compound & space group & case & method & remark & ω_max(Γ) [1/cm] & expt. \\
\hline
rock-salt ScSe & - & - & PET-MAD-S 1.6 (machine-learned potential) & without LO-TO splitting & 249 & - \\
AsGaInP & No. 160 & -0.5% biaxial strain parallel to (0001) & PET-OMat-S (machine-learned potential) & without LO-TO splitting & 328 & - \\
wurtzite AsGa & - & - & revPBE & without LO-TO splitting & 250 & AsGa (P63mc): highest zone-centre phonon = 267 cm⁻¹ (nanostructure, Raman scattering at room temperature) \\
AlGa3In3P7 & No. 160 & - & PET-MAD-S 1.6+D3(BJ) (machine-learned potential) & without LO-TO splitting & 456 & - \\
AgAsFN & No. 160 & - & PBE+D3(BJ) & without LO-TO splitting & 545 & - \\
trigonal Se & P3121 & - & LDA & doubtful: it relaxed to a cell whose proportions differ from the given one's by over 8%; without LO-TO splitting & 198 & highest zone-centre phonon = 237 cm⁻¹ (trigonal, A1 mode, Raman scattering) \\
CoGe & No. 198 & fixed CoSi cell & PBE & without LO-TO splitting & 354 & - \\
HfO4Sn & No. 65 & +1% biaxial strain parallel to (001) & PBEsol & without LO-TO splitting & 744 & - \\